Calculated properties

Ga$_3$BAs$_3$Sb (Cm) was studied in r2SCAN, where its calculated E$_g$ equals 0.00 eV. HfTi2SiO8 (Pmmm) (at 5 GPa) was studied in B3LYP, where its calculated E$_g$ equals 3.17 eV. Within HSE06, ZnHgSTe (R3m) is found to have a calculated E$_g$ of 0.52 eV. InN (-1.5% biaxial strain in the (0001) plane) was studied in PBE0, where its calculated E$_g$ equals 1.42 eV. Experimentally, unstrained InN (P63mc) has a band gap of 0.7 eV (approximate). cubic SrHfO$_3$ (Pm-3m) (at 3 GPa) was studied in GLLB-SC, where its calculated E$_g$ equals 6.84 eV. Experiment gives SrHfO3 (cubic perovskite, Pm-3m) at ambient pressure a band gap of 6.1 eV. InCuOTe (Pmm2) was studied in HSE06, where its calculated E$_g$ equals 0.00 eV. Within rSCAN, α-Ti is found to have a calculated E$_g$ of 0.00 eV. Experimentally, it has a band gap of 0 eV (a metal, no gap). A free-standing 2D crystal of W$_2$ZrS$_3$Se$_3$ was studied in HSE03, where its calculated E$_g$ equals 0.62 eV. Within HSE06@PBE, Cs$_2$TlBiCl$_6$ (Fm-3m) is found to have a calculated E$_g$ of 2.40 eV. Within optB86b-vdW, MgCd$_2$SnO$_4$ (Amm2) (+1% uniaxial strain along [010]) is found to have a calculated E$_g$ of 0.64 eV. ReO3-type WO$_3$ was studied in WC, where its calculated E$_g$ equals 0.60 eV. Measurements on WO3 (P21/c) find a band gap of 2.7 eV. Within PBE+D3(BJ), ordered Cd$_{0.25}$Zn$_{0.75}$O (Cm) is found to have a calculated E$_g$ of 0.47 eV. Measurements on Cd0.25Zn0.75O (alloy, P63mc) find a band gap of 2.46 eV (film, near-band-edge luminescence). Within LDA, In4Ga2P3As3 (Cm) (+3% biaxial strain in the (001) plane, other dimensions held) is found to have a calculated E$_g$ of 0.00 eV. Within HSE03, La$_3$Au$_3$As$_4$ (I-43d) is found to have a calculated E$_g$ of 1.03 eV. ordered ScGa$_{0.5}$Al$_{0.5}$O$_3$ (P-6m2) (+1.2% uniaxial strain along [11-20]) was studied in optB88-vdW, where its calculated E$_g$ equals 3.25 eV. Within HSE06@PBE, ZrI$_4$ (P2/c) is found to have a calculated E$_g$ of 2.82 eV. C54 TiSi2 (Fddd) (-1.2% uniaxial strain along [010]) was studied in PW91, where its calculated E$_g$ equals 0.00 eV. In experiments on unstrained TiSi2 (Fddd), the band gap is 0 eV (a metal, no gap). La$_2$IrSn$_4$ (Amm2) (+3% biaxial strain in the (010) plane, other dimensions held) was studied in PBEsol, where its calculated E$_g$ equals 0.00 eV. Within r²SCAN+rVV10, WMo$_2$VSe$_8$ (P-6m2) (+1.5% biaxial strain in the (0001) plane) is found to have a calculated E$_g$ of 0.00 eV. Within HSE06@PBE, Na3AgS2 (Ibam) (-0.5% biaxial strain in the (001) plane) is found to have a calculated E$_g$ of 3.31 eV. Within PBEsol, MnFeNi$_6$ (P4/mmm) (-3.6% biaxial strain in the (001) plane) is found to have a calculated E$_g$ of 0.00 eV. Within SCAN, Au is found to have a calculated E$_g$ of 0.00 eV. In the lab, it shows a band gap of 0 eV (a metal, no gap). LiNbO$_2$ (P3m1) was studied in LDA, where its calculated E$_g$ equals 0.00 eV. Mo$_5$As$_4$ (I4/m) was studied in AM05, where its calculated E$_g$ equals 0.00 eV.